Calculated properties

crystal & space group & system & functional & remark & result & experimental value \\
\hline
O6SnSr2Zr & I4/m & (110) plane strained biaxially by +2% & PBEsol & - & volume 13.8 Å³ per atom & - \\
Hg3Li & P63/mmc & - & PET-OMAD-S (machine-learned potential) & - & volume 20.0 Å³ per atom & - \\
GaInO3 & R32 & - & PBE & - & formation energy -1.59 eV per atom & - \\
AlB2-type YB2 & P6/mmm & +2% biaxial strain in the (0001) plane & PBE & - & lattice constant a 3.362 Å; lattice constant c 3.822 Å; density 4.906 g/cm³; mean distance to the nearest neighbour 2.202 Å; shortest distance from B to its first shell of neighbours 1.941 Å; longest distance from B to its first shell of neighbours 1.941 Å & unstrained YB2 (AlB2 type, P6/mmm): a = 3.29, c = 3.835 Å, density = 5.05 g/cm³ (calculated from lattice parameters) \\
InTe & - & sheet & LDA & - & electron affinity 3.96 eV & - \\
InGaPAs & Pmm2 & - & r²SCAN+rVV10 & - & calculated smallest direct gap 0.474 eV & - \\
Ge3N8Si2Sn & Pm & (001) plane strained biaxially by +3.6% & PBE & - & energy relative to the unstrained cell 23.01 meV/atom; mean in-plane stress, positive in tension 7.955 GPa & - \\
SrMgF4 & Cmc21 & -2% biaxial strain in the (001) plane & PBE & - & energy relative to the unstrained cell 4.329 meV/atom; mean in-plane stress, positive in tension -2.279 GPa & - \\
Mo4Cr4CN7 & P3m1 & +1% biaxial strain in the (0001) plane & PBE & doubtful & lattice constant a 2.812 Å; lattice constant c 21.68 Å; density 7.851 g/cm³; mean distance to the nearest neighbour 2.089 Å; shortest distance from Cr to its first shell of neighbours 2.045 Å; longest distance from Cr to its first shell of neighbours 2.074 Å & - \\
rhombohedral perovskite KNbO3 & - & - & GW (G0W0 from LDA) & - & calculated smallest direct gap 4.514 eV & - \\
S2SnZn & P-6m2 & - & LDA & - & hole mass (harmonic mean over directions) 1.168 m_e & - \\
ZnCdGeSiO6 & R3 & +1% uniaxial strain along [0001] & r²SCAN+rVV10 & - & calculated smallest direct gap 3.268 eV & - \\
ZrTaSi2 & R-3m & - & PBE & - & lowest optical phonon at the zone centre (negative if imaginary) 135.9 cm⁻¹ & - \\
FeO6Sr2V & P4/mmm & - & PBEsol & - & magnetic moment 0.31 μB per atom & - \\
LaRbS2 & R-3m & (0001) plane strained biaxially by -2% & PBE & - & energy relative to the unstrained cell 6.854 meV/atom; mean in-plane stress, positive in tension -1.746 GPa & - \\
AlN & Fm-3m & -4.5% biaxial strain in the (110) plane & MEAM (force field) & without LO-TO splitting & highest zone-center phonon 709 cm⁻¹ & AlN (F-43m): highest zone-centre phonon = 646 cm⁻¹ (film, infrared spectroscopic ellipsometry) \\
Rb2CoC2O6 & Fdd2 & - & PBE+U & - & volume 16.7 Å³ per atom & - \\
GaIn3O6 & R3 & - & r²SCAN0 & - & calculated band gap 4.12 eV & - \\
β-O2Pt & - & (001) plane strained biaxially by +2.4% & PBE & - & lattice constant a 4.655 Å; lattice constant b 4.705 Å; lattice constant c 3.131 Å; density 11.00 g/cm³; mean distance to the nearest neighbour 2.042 Å; shortest distance from Pt to its first shell of neighbours 2.042 Å & O2Pt (Pnnm): a = 4.484, b = 4.539, c = 3.136 Å (experimental value quoted from Range et al. 1987, on the paper's own axes); unstrained O2Pt (P-3m1): density = 10.2 g/cm³ \\
F10Ge3Hf & Pmmm & - & PBEsol & - & calculated band gap 2.67 eV & - \\
t-O2Zr & - & - & PW91 & - & electron effective mass 0.77 electron masses & - \\
LiMnF3 & P6322 & - & PBE+U & - & largest spin moment on one atom 4.680 μB & - \\
AgCrS2 & R3m & - & MACE-MPA-0 (machine-learned potential) & - & volume 18.8 Å³ per atom & volume = 18.11 Å³/atom (diffraction) \\
As2Be3InP & P-6m2 & - & rSCAN & - & calculated band gap 0.00 eV & - \\
Ca2F6Sr & I4/mmm & - & r²SCAN+D3(BJ) & - & electron effective mass 0.60 electron masses & - \\
As2B4InN3 & Cm & - & rev-vdW-DF2 & - & calculated band gap 0.00 eV & - \\
KAuC2N2 & R-3 & - & HSE06@PBE & - & calculated band gap 3.34 eV & - \\
Al2As5Ga2In & Cm & +2% equibiaxial strain in (001), other strain components zero & r2SCAN & - & hole mass (harmonic mean over directions) 0.156 m_e; energy relative to the unstrained cell 9.300 meV/atom; mean in-plane stress, positive in tension 3.054 GPa & - \\
Li7AgO4 & P-43m & on the lattice of NaLi7O4 & PBEsol & - & electron effective mass 0.55 electron masses & - \\
B2 MgAu & Pm-3m & - & PET-OMat-S (machine-learned potential) & - & shear modulus (Hill average) 32.49 GPa; Young's modulus (Hill average) 85.94 GPa; elastic constant C11 104.8 GPa; elastic constant C12 68.62 GPa; elastic constant C44 48.05 GPa; Poisson's ratio (Hill average) 0.323 & - \\
alpha-cristobalite-like CO2 & P41212 & uniaxial strain ∥ [001]: +0.5% & PET-OMAD-S+D3(BJ) (machine-learned potential) & - & volume 7.5 Å³ per atom & unstrained CO2 (Pa-3): volume = 14.82 Å³/atom (150 K, diffraction) \\
B2NP & P-4m2 & (001) plane strained biaxially by -0.8% & PET-OMat-S (machine-learned potential) & - & volume 8.7 Å³ per atom & - \\